formula, space group, case, functional, result, lab value
Ba₂BrSb, "R3̄m, rhombohedral", -, GLLB-SC, average electron effective mass 0.46 m0, -
Se₄Sn₃Te₂, "P3̄m1, trigonal", -, DFT-LDA, lowest Γ-point phonon frequency excluding acoustic modes (imaginary reported as negative) 20.66 1/cm, -
CoNb₂Ni₃, "R3̄m, rhombohedral", -, GGA-PBEsol, elastic modulus C33 410.9 GPa; elastic modulus C44 109.7 GPa; Voigt-Reuss-Hill Poisson ratio ν_VRH 0.309; polycrystalline P-wave velocity 6.392 km s⁻¹; polycrystalline transverse sound velocity 3.362 km s⁻¹; Debye temperature ΘD from the average sound velocity 482.9 K, -
Ruddlesden–Popper Sr3Ti2O7, I4/mmm, +1.6% biaxial strain in the (001) plane, HSE, calculated energy gap 3.33 eV, "unstrained Sr3Ti2O7 (I4/mmm): band gap = 3.44 eV (powder, 295 K, diffuse reflectance)"
Mg₂S₄TeZn₃, "R3m, rhombohedral", biaxially strained by +1.5% in the (0001) plane, GGA-PBEsol, lowest Γ-point phonon frequency excluding acoustic modes (imaginary reported as negative) 26.55 1/cm, -
N₂SeTh₂, "P3̄m1, trigonal", "ε_[11̄00] = +2%, uniaxial", GGA-PBEsol, lowest Γ-point phonon frequency excluding acoustic modes (imaginary reported as negative) 98.50 1/cm; direction-averaged optical dielectric constant 8.318; orientationally averaged refractive index in the long-wavelength limit 2.884, -
Mg₃Sc, "P6₃/mmc, hexagonal", -, r²SCAN, mean atomic volume 22.8 Å^3/atom, -
Br₂Cl₄HfK₂, "I4/m, tetragonal", at the lattice parameters of Rb₂HfCl₄Br₂, r2SCAN+D3(BJ)-ATM, lowest Γ-point phonon frequency excluding acoustic modes (imaginary reported as negative) 28.57 1/cm; direction-averaged optical dielectric constant 2.842; orientationally averaged refractive index in the long-wavelength limit 1.686; optical anisotropy Δn (ne − no) 0.045, -
PtPd4Bi, C2/m, -, r²SCAN, "near-Fermi-level density of states (DOS, window half-width ≈ 0.4 eV) 0.690 states/eV per atom", -
O₃PdSr, "C2/m, monoclinic", -, HSE, calculated energy gap 3.11 eV, -
Rh₅Zn, "Cmmm, orthorhombic", -, GGA-PBEsol, mean atomic volume 13.5 Å^3/atom, -
V6ZnSb, Pm-3, -, HSE, mean atomic volume 14.0 Å^3/atom, -